| compound | space group | case | functional | remark | result | measured |
|---|---|---|---|---|---|---|
| cristobalite-type BAsO$_4$ | - | +1.2% (110) biaxial strain | DFT (r2SCAN) | - | calculated minimum direct band gap 5.771 eV | - |
| hexagonal As1 Be1 Li1 | P$\bar{6}$m2, no. 187 | - | PET-MAD-S 1.6 (machine-learned potential) | - | atomic volume 14.4 A^3/atom | As1 Be1 Li1 (P4/nmm): volume = 14.57 Å³/atom (diffraction) |
| trigonal Al1 Ga1 N2 | P3m1, no. 156 | - | MS2 | - | calculated minimum direct band gap 3.096 eV | - |
| trigonal S5 Se1 Zn6 | P31m, no. 157 | - | r2SCAN+D3(BJ) | - | formation energy -0.99 eV per atom | - |
| rhombohedral Al4 As1 Ga3 P6 | R3m, no. 160 | at the lattice parameters of Ga$_3$Al$_4$P$_6$Sb | hybrid DFT (HSE06) | - | calculated E$_g$ 1.90 eV | - |
| monoclinic Cs2 Ge2 S2 Se2 Sr1 | C2/m, no. 12 | at the lattice parameters of Cs$_2$SrSn$_2$Se$_2$S$_2$ | DFT-PBEsol | - | lowest Γ-point phonon frequency excluding acoustic modes (imaginary reported as negative) 26.03 1/cm | - |
| tetragonal Pt4 Sb1 | I4/m, no. 87 | - | PET-MAD-S 1.6 (machine-learned potential) | without LO-TO splitting | ω$_{max}$(Γ) 145 1/cm | - |
| CaBi2 | Cmcm | - | DFT (LDA) | - | atomic volume 29.2 A^3/atom | volume = 30.82 Å³/atom (diffraction) |
| rhombohedral Cs1 Sb1 Te2 | R3m, no. 160 | - | PET-MAD-S 1.6 (machine-learned potential) | - | bulk modulus B 24 GPa | - |
| Ag2Ga2SSe3 | C2 | +0.8% biaxial strain in the (001) plane | hybrid DFT (HSE06) | - | atomic volume 24.4 A^3/atom | - |
| LaCuTe | P-6m2 | - | DFT-PBEsol | - | ρ$_{0λ}$ along c 71.37 10⁻¹⁶ Ω m² | - |
| tetragonal Ta3 Ti1 W2 | P4/mmm, no. 123 | - | PET-OMat-S (machine-learned potential) | - | atomic volume 17.3 A^3/atom | - |
| orthorhombic Au2 Ca1 Sr1 | Amm2, no. 38 | - | DFT (r2SCAN) | - | density of electronic states g(E) within roughly 0.2 eV on either side of the Fermi level 0.576 states/eV per atom; average v$_F$ 5.222 10⁵ m/s; intraband plasma frequency ω$_p$ (isotropic average) 4.397 eV; orientation-averaged ρλ product 16.04 10⁻¹⁶ Ω m² | - |
| rhombohedral Cu1 Si1 Sr2 | R3m, no. 160 | - | DFT-PBEsol | - | (ρλ)_ab 16.10 10⁻¹⁶ Ω m²; ρ$_{0λ}$ along c 157.6 10⁻¹⁶ Ω m²; ν$_{VRH}$ 0.287 | - |
| tetragonal Al3 Co4 W1 | I4/mmm, no. 139 | - | DFT-PBEsol | - | density of electronic states g(E) within roughly 0.2 eV on either side of the Fermi level 0.494 states/eV per atom; degree of spin polarisation around E$_F$ 21.50 %; isotropic shear modulus μ (Hill approximation) 108.0 GPa; polycrystalline Young's modulus (Hill) 276.3 GPa; C11 379.4 GPa; C12 90.12 GPa | - |
| SrTi2C2 | I4/mmm | - | RPA@PBEsol | doubtful: it includes the strain energy of another functional's geometry | formation energy -0.25 eV per atom | - |